| Compound | Space group | Case | Method | Calculated band gap [eV] | experiment |
|---|---|---|---|---|---|
| WGeO4 | P2/c | - | HSE06@PBE | 3.24 | - |
| Sn6O | P-31m | - | revTPSS | 0.00 | - |
| LiAg3 | I4/mmm | +1% (001) biaxial strain | GGA-PBE | 0.00 | - |
| Se2SiO6 | P2_1/c | - | DFT-LDA | 4.15 | - |
| ordered Na0.75Li0.25S | P-3m1 | +2.4% (0001) biaxial strain | MS2 | 2.10 | - |
| cubic diamond (C) | - | - | GGA-PBEsol | 4.02 | band gap = 5.47 eV (diamond) |
| CsCl-type KCl | - | - | GW (G0W0@PBE) | 7.62 | KCl (rocksalt, Fm-3m): band gap = 8.4 eV |
| Ga2Si2O7 | C2/c | - | HSE06@PBE | 5.83 | - |
| NaH2As3O9 | P-1 | +1% biaxial strain in the (001) plane | r2SCAN+rVV10 | 3.29 | - |
| Pt3IrSi4 | Pm | - | DFT-LDA | 0.00 | - |
| Ti4Ir7Co | C2/m | - | RPBE | 0.00 | - |
| ordered BaSi1.5Ge0.5 | Imm2 | - | GGA-PBEsol | 0.00 | - |
| ordered TiGe0.5Si1.5 | P2/c | +3% (001) biaxial strain | GGA-PBE | 0.00 | - |
| ZrMo2O8 | - | isolated sheet, under an in-plane biaxial strain of +0.5% | PBE+D2 | 3.30 | - |
| B2 AlRu | - | - | revPBE | 0.00 | band gap = 0 eV (metallic, no gap) |
| ordered Mg0.2Hg0.8S | I-4m2 | - | PBE0 | 1.58 | - |
| AlGa2P2As | Imm2 | - | HSE06@PBE | 2.20 | - |
| ordered Mg0.5Zn0.5O | P3m1 | ordered P3m1 structure with 33% unlike-atom pairs | GGA-PBEsol | 1.40 | Mg0.5Zn0.5O (alloy): band gap = 4.5 eV (film) |
| alpha-MgSO4 | - | biaxially strained by -1.5% in the (001) plane, cell otherwise fixed | HSE06@PBE | 8.10 | - |
| AuAg3In2 | P-6m2 | at 2 GPa | GGA-PBEsol | 0.00 | - |
| ordered Ge0.1Si0.9 | I-4m2 | uniaxially strained by +0.8% along [100] | GGA-PBE | 0.44 | - |
| Zr2MoRu3Si3 | Amm2 | +2% uniaxial strain along [100] | r²SCAN | 0.00 | - |
| Ge3HfSn2O9 | P4mm | at the lattice parameters of Ge3HfTi2O9 | HSE | 2.57 | - |
| TaNbO5 | Pm | +2.4% (010) biaxial strain | HSE06@PBE | 3.93 | - |
| Ge2SSe | P21/m | -2.4% uniaxial strain along [100], other dimensions held | GGA-PBEsol | 0.64 | unstrained Ge2SSe (alloy, Pnma): band gap = 1.28 eV (optical absorption) |
| Sb2SeTe2 | - | isolated sheet, -1.5% uniaxial strain along the shortest lattice vector | WC | 0.81 | - |
| WZ InP | - | - | HSE | 1.30 | InP (P63mc): band gap = 1.42 eV (nanostructure, 300 K, photoluminescence) |
| Li2BiNbO6 | R-3 | - | DFT-LDA | 1.33 | - |
| KAuRe2O8 | I-4 | - | GGA-PBEsol | 1.32 | - |
| PtCoGeSi | Pm | - | AM05 | 0.00 | - |
| KLaZr2O6 | Pmm2 | - | GGA-PBE | 3.32 | - |
| TiSiO4 | P2 | uniaxially strained by +1.5% along [010] | PBE0 | 6.46 | - |